First-principles data

formula  symmetry  system  method  remark  result  measured
ordered Mo₀.₅W₀.₅STe  P-6m2  +0.75% equibiaxial strain in (0001)  PBE+D3(BJ)  -  strain normal to the (0001) plane -0.283 %  -
K₂SeBr₆  Fm-3m  +1% [111] uniaxial strain  MACE-MPA-0+D3(BJ) (machine-learned potential)  -  energy relative to the unstrained cell 0.270 meV/atom; uniaxial stress, positive in tension 0.260 GPa  -
In4SbP3  P-43m  -  PET-OMat-S (machine-learned potential)  -  volume 28.8 Å³/atom  -
LiBO2  P21/c  -  DFT-PBEsol  -  volume 9.3 Å³/atom  volume 9.26 Å³/atom (diffraction)
PtCu4  R-3m  +0.5% biaxial strain in the (0001) plane  DFT-r2SCAN  -  lattice constant a 2.649 Å; lattice constant c 31.12 Å; density 11.83 g/cm³; mean distance to the nearest neighbour 2.536 Å; shortest distance from Cu to its first shell of neighbours 2.507 Å; longest distance from Cu to its first shell of neighbours 2.676 Å  -
C  -  sheet  DFT-r2SCAN  without LO-TO splitting  highest zone-center phonon frequency 1599 cm-1  -
RhCo  Fd-3m  -  SevenNet-l3i5 (machine-learned potential)  -  bulk modulus 166 GPa  -
TiTaCo₆  P4/mmm  +1.5% equibiaxial strain in (100)  DFT-PBEsol  -  net magnetic moment 0.55 μB/atom  -
Co₃Au₃Sn₂  Amm2  -  PET-OMat-S (machine-learned potential)  doubtful: it relaxed to a cell whose proportions differ from the given one's by over 8%  volume 17.4 Å³/atom  -
ordered MgBr₁.₅I₀.₅  P3m1  -  PBE+D3(BJ)  -  bulk modulus 20 GPa  -
ordered GaSe₀.₅S₀.₅  R3m  sheared by +3.38% between the [1-100] and [0001] axes  PBE+D3(BJ)  without LO-TO splitting  highest zone-center phonon frequency 331 cm-1  unstrained GaSe0.5S0.5 (alloy, layered hexagonal, P63/mmc): highest zone-centre phonon 340 cm⁻¹ (Raman spectroscopy)
Al₃P₂As  P3m1  -  DFT-PBEsol  -  transverse speed of sound in a polycrystal 3.921 km/s; elastic Debye temperature 469.1 K  -
ThNi2Ge2  I4/mmm  -  SevenNet-l3i5 (machine-learned potential)  -  lowest optical phonon at the zone centre (negative if imaginary) -39.59 cm⁻¹  -
ordered Mg₀.₅Zn₀.₅SiO₃  Cm  +1.5% equibiaxial strain in (100)  rigid-ion Morse (force field)  -  volume 10.1 Å³/atom  -
GeSe  P63/mmc  -  r²SCAN+rVV10  doubtful: it includes the strain energy of another functional's geometry  energy relative to the Pnma structure 131.9 meV/atom  -
ordered Ga₀.₅Al₀.₅N  P3m1  biaxially strained by +1% in the (0001) plane, cell otherwise fixed  DFT-PBEsol  -  mean distance to the nearest neighbour 1.923 Å; shortest distance from Ga to its first shell of neighbours 1.944 Å; longest distance from Ga to its first shell of neighbours 1.973 Å  -
PtS₂  P-3m1  -  GFN1-xTB (tight binding)  -  volume 16.1 Å³/atom  volume 18.26 Å³/atom (diffraction)
TaWMoN3  R3  -  DFT-PBEsol  -  formation energy -0.74 eV/atom  -
3R-MoSe2  R3m  -3% biaxial strain in the (0001) plane  PET-MAD-S 1.6+D3(BJ) (machine-learned potential)  -  energy relative to the unstrained cell 23.48 meV/atom; mean in-plane stress, positive in tension -6.379 GPa  -
W3MoS8  P-6m2  -4.5% biaxial strain in the (0001) plane  PBE+D3(BJ)  -  energy relative to the unstrained cell 73.06 meV/atom; mean in-plane stress, positive in tension -15.97 GPa  -
ordered Cd₀.₂₅Zn₀.₇₅S₀.₅Te₀.₅  P-4m2  biaxially strained by +1.6% in the (001) plane, cell otherwise fixed  DFT-PBE  -  mean electron effective mass 0.08 m_e  -
rhombohedral MoS₂  -  +1.5% equibiaxial strain in (0001)  PBE+D3(BJ)  -  lattice constant a 3.199 Å; lattice constant c 17.82 Å; density 5.049 g/cm³; mean distance to the nearest neighbour 2.409 Å; shortest distance from S to its first shell of neighbours 2.409 Å; longest distance from S to its first shell of neighbours 2.410 Å  unstrained MoS2 (3R, R3m): density 5.0098 g/cm³ (single crystal); unstrained MoS2 (molybdenite-3R, R3m): a = 3.16, c = 18.45 Å
AuAg9In2  P4/mmm  +2.4% biaxial strain in the (100) plane, other dimensions held  DFT-PBEsol  doubtful  density of states within about 0.4 eV of the Fermi level 0.264 states/eV per atom; energy relative to the unstrained cell 14.06 meV/atom  -
ordered Hf₀.₂₅Ti₀.₇₅O₂  Cmmm  -0.75% [010] uniaxial strain  PET-OMat-S (machine-learned potential)  -  volume 11.1 Å³/atom  -
CuInSe₂  P-4m2  at 2 GPa  SCAN  -  volume 23.6 Å³/atom  CuInSe2 (I-42d) at ambient pressure: volume 24.26 Å³/atom (diffraction)
2H-Si₀.₅Ge₀.₅  -  -  GW (G0W0 from PBEsol)  -  calculated smallest direct gap 0.941 eV  -
HfO2  P42/nmc  -  DFT-PBEsol  -  static dielectric constant 61.5  HfO2 (phase not stated): static permittivity 21 (approximate value)
Sn4Se5S3  Cm  +4.5% uniaxial strain along [001]  HSE06@PBE  -  calculated smallest direct gap 1.457 eV  -
Li₂W₂O₇  P-1  +2% equibiaxial strain in (001)  DFT-r2SCAN  doubtful: two programs disagree under PBEsol  hole mass (harmonic mean over directions) 4.638 m_e  -
CoNiGeSi  P21  -0.5% biaxial strain in the (010) plane  SevenNet-0 (machine-learned potential)  -  energy relative to the unstrained cell 0.389 meV/atom; mean in-plane stress, positive in tension -1.053 GPa  -
BaSrCaMgSi2O8  P3m1  -1.5% uniaxial strain along [0001]  DFT-PBE  -  mean electron effective mass 0.42 m_e  -
Sn₂Cd₃Se₄Te  I4mm  -  DFT (LDA)  -  formation energy -0.40 eV/atom  -